{"compound": "Cu6PtO8", "space_group": "Pmmm", "system": "(011) surface", "method": "r2SCAN", "surface energy [J/m2]": 0.89}
{"compound": "cubic Ba3Pt4Zn4", "space_group": "I-43m", "method": "r2SCAN", "net magnetic moment [μB/atom]": 0.00}
{"compound": "monoclinic ordered Zr0.25Ti0.75O2", "space_group": "C2/c", "method": "r2SCAN", "volume [Å³/atom]": 12.1}
{"compound": "orthorhombic La4PtGa3", "space_group": "Pmm2", "method": "r2SCAN+rVV10", "bulk modulus [GPa]": 60}
{"compound": "tetragonal tricopper arsenide (Cu3As)", "space_group": "I4/mmm", "system": "(112) surface plane", "method": "the study of adsorption in HSE06 (starting from r2SCAN's structures)", "adsorption energy of S by HSE06 [eV]": -0.75}
{"compound": "monoclinic Zn7PdTa16O48(010) surface", "space_group": "C2/m", "method": "r2SCAN", "surface energy [J/m2]": 1.10}
{"compound": "cubic Ni4Al3Ge", "space_group": "Im-3m", "method": "LDA", "shear modulus [GPa]": 71, "Young's modulus [GPa]": 190}
{"compound": "CaRh2ZnP", "space_group": "P4/nmm", "system": "(001) surface", "method": "PET-MAD", "adsorption energy of whole N2 by a learned potential, which relaxed the structures [eV]": -0.54}
{"compound": "CaY2C6", "space_group": "I4/mmm", "method": "r2SCAN", "shear modulus [GPa]": 40, "Young's modulus [GPa]": 105}
{"compound": "tetragonal Mg3In2Sn3As8(111) surface", "space_group": "P-42m", "method": "r2SCAN+rVV10", "surface energy [J/m2]": 0.70}
{"compound": "orthorhombic Cu2HgSnTe4", "space_group": "Pnma", "method": "r2SCAN+rVV10", "density [g/cm³]": 6.67, "energy above competing phases [meV/atom]": 33, "cohesive energy [eV/atom]": 2.94, "measured": "Cu2HgSnTe4 (tetragonal, I-42m): density 6.7539 g/cm³ (calculated from lattice parameters, X-ray diffraction)"}
{"compound": "triclinic Li3MgBeAl7Sb4Te8", "space_group": "P1", "method": "r2SCAN+rVV10", "net magnetic moment [μB/atom]": 0.00}
{"compound": "tetragonal Mg2SnSe4", "space_group": "P4_122", "method": "r2SCAN+rVV10", "formation energy [eV/atom]": -1.00}
{"compound": "NiMo4S8", "space_group": "P63mc", "method": "r2SCAN", "net magnetic moment [μB/atom]": 0.00}
{"compound": "tetragonal TiV2Tc2(103) surface", "space_group": "P4/mmm", "method": "r2SCAN", "work function [eV]": 4.16}
{"compound": "monoclinic Ga2Si2O7", "space_group": "P2_1/c", "method": "r2SCANh", "net magnetic moment [μB/atom]": 0.00}
{"compound": "orthorhombic MgAl2GeAs4", "space_group": "Pmn2_1", "method": "r2SCAN+rVV10", "bulk modulus [GPa]": 69}
{"compound": "orthorhombic gallium(III) selenide", "space_group": "Imm2", "method": "r2SCAN+rVV10", "formation energy [eV/atom]": -0.68, "measured": "Ga2Se3 (phase not stated): formation enthalpy -406 kJ/mol"}
{"compound": "V2O5", "space_group": "Pnnm", "method": "r2SCAN+U", "volume [Å³/atom]": 13.0, "measured": "V2O5 (Pmmn): volume 12.91 Å³/atom (diffraction)"}
{"compound": "W31N48", "space_group": "P-31m", "system": "(0001) surface", "method": "r2SCAN+rVV10", "surface energy [J/m2]": 2.18}
{"compound": "orthorhombic Hf4Si5Se", "space_group": "Cmcm", "method": "r2SCAN", "shear modulus [GPa]": 94, "Young's modulus [GPa]": 228}
{"compound": "cubic LaNi7Pt48Zn7Al", "space_group": "F-43m", "method": "r2SCAN", "volume [Å³/atom]": 14.9}
{"compound": "orthorhombic Zr2N2Se", "space_group": "Immm", "method": "HSE06", "volume [Å³/atom]": 17.8}
{"compound": "rhombohedral K3Cu3P2", "space_group": "R-3m", "method": "r2SCAN+rVV10", "bulk modulus [GPa]": 32}